Computed values

[optB88-vdW] trigonal Al2 N1 P1 (P3m1, #156): second-order elastic constant C44 = 55.55 GPa, Poisson's ratio (Voigt–Reuss–Hill average) = 0.257, theoretical Vickers hardness (Hv, empirical model) = 9.646 GPa, polycrystalline P-wave velocity = 8.524 km s⁻¹, polycrystalline transverse sound velocity = 4.872 km s⁻¹, elastic Debye temperature θD = 649.8 K
[PBE+rVV10L] rocksalt indium(III) nitride: bulk modulus B0 = 166 GPa [expt.: bulk modulus = 170 GPa]